Calculated properties

* 2H-WS2: HISS+SOC theoretical E_g 1.60 eV [expt.: band gap = 1.4 eV (layered van der Waals crystal, 300 K, ionic liquid-gated ambipolar transistor transfer curves)]
* TaNbAsP (Imm2): DFT (r2SCAN) (remark: doubtful) Drude plasma energy ħω_p averaged over directions 1.559 eV